DFT results

Bi4P3Cl3 in C2/m, #12; PBE+D3(BJ); lattice constant a: 19.34 Å; lattice constant b: 3.564 Å; lattice constant c: 7.326 Å; density: 6.867 g/cm³; mean distance to the nearest neighbour: 2.752 Å; β of the conventional cell: 97.39 °
NaMgHBr2 in Pmmm, #47, at 0.5 GPa; GGA-PBE; calculated band gap: 3.73 eV
Y2InGa5 in I4/mmm, #139; MACE-MPA-0 (machine-learned potential); lowest optical phonon at the zone centre (negative if imaginary): -40.49 cm⁻¹
Cd2SeTe in R3m, #160, +2.4% biaxial strain in the (0001) plane; PET-OMat-S+D3(BJ) (machine-learned potential); lowest optical phonon at the zone centre (negative if imaginary): 28.95 cm⁻¹
W3S5Se, sheet; GGA-PBEsol (remark: doubtful); ionization energy: 5.48 eV
LaY3O6 in R3, +2.4% biaxial strain in the (0001) plane; r²SCAN; mean electron effective mass: 0.61 m_e
Cs2SnBrI5 in I4mm, #107; GGA-PBEsol; lattice constant a: 8.123 Å; lattice constant c: 11.44 Å; density: 4.837 g/cm³; mean distance to the nearest neighbour: 3.078 Å
hexagonal BN; GGA-PBE; calculated smallest direct gap: 3.542 eV; vs experimental value: BN (hexagonal layered, P63/mmc): smallest direct gap 6.36 eV (film, 300 K, photocurrent excitation spectroscopy)
Cd2SSe in Cm; r²SCAN; volume: 27.2 Å³/atom
L10 FePt in P4/mmm; SevenNet-l3i5 (machine-learned potential); volume: 14.1 Å³/atom; vs experimental value: volume 13.70 Å³/atom (diffraction)
MgGdNi4 in F-43m, #216; WC; spin polarisation near the Fermi level: 0.95 %; largest spin moment on one atom: 6.959 μB
beta-quartz SiO2, +1% biaxial strain in the (10-10) plane; BKS (force field); volume: 13.9 Å³/atom; vs experimental value: unstrained SiO2 (P6222): volume 13.23 Å³/atom (diffraction)
Bi3SbTe6 in Pm, #6, +3% biaxial strain in the (001) plane; PBE+D3(BJ); energy relative to the unstrained cell: 11.19 meV/atom; mean in-plane stress, positive in tension: 1.743 GPa
SiSn in Cm, +3% biaxial strain in the (001) plane; revTPSS; volume: 21.3 Å³/atom
Zr2TiC in P63/mmc, #194, -0.8% biaxial strain in the (0001) plane; GGA-PBEsol; lattice constant a: 3.193 Å; lattice constant c: 15.14 Å; density: 6.019 g/cm³; mean distance to the nearest neighbour: 2.471 Å; shortest distance from Zr to its first shell of neighbours: 2.269 Å; longest distance from Zr to its first shell of neighbours: 2.269 Å
Ba4CrTaO8 in Cmmm, #65; r²SCAN; largest spin moment on one atom: 2.820 μB
Hf2ZrCN in R3m, #160, -1% biaxial strain in the (0001) plane; GGA-PBEsol; volume: 14.2 Å³/atom
PtAuSi2 in P21/m, #11; SevenNet-l3i5 (machine-learned potential); volume: 17.1 Å³/atom
AuCuSn2 in Pmma, #51; PBE+rVV10L; density of states within about 0.2 eV of the Fermi level: 0.364 states/eV per atom
TiSn2S4Se2 in P-3m1, #164, -1.6% biaxial strain in the (0001) plane; PBE+D3(BJ) (remark: doubtful: the gap is so narrow that the bands may be crossed or inverted); calculated smallest direct gap: 0.144 eV
YSc2In2N5 in R3m, +1.5% uniaxial strain along [11-20]; r²SCAN; hole mass (harmonic mean over directions): 0.430 m_e
tetragonal LaC2; GGA-PBEsol; resistivity times mean free path, ρλ (in the basal plane): 13.86 10⁻¹⁶ Ω m²; resistivity times mean free path, ρλ (along c): 9.753 10⁻¹⁶ Ω m²
Fe2Co4InSi in R-3m; GGA-PBE; lattice constant a: 4.082 Å; lattice constant c: 20.37 Å; density: 8.306 g/cm³; mean distance to the nearest neighbour: 2.392 Å; shortest distance from Fe to its first shell of neighbours: 2.390 Å; longest distance from Fe to its first shell of neighbours: 2.924 Å
ScInN2 in R-3m, #166; GGA-PBE; lowest optical phonon at the zone centre (negative if imaginary): 124.1 cm⁻¹; mean electronic relative permittivity: 9.240